When 1T-PdSe₂ [P3̄m1] (+1% uniaxial strain along [1-100]) is calculated with HSE06, the volume per atom is 20.2 Å³ per atom. Measurements on unstrained PdSe2 (Pbca) find a volume of 21.20 Å³/atom (diffraction).
We ran HSE06 on K₃AsP₂ [C2/c] (+0.8% uniaxial strain along [100]) and found that its calculated direct gap Eg,dir is 1.273 eV.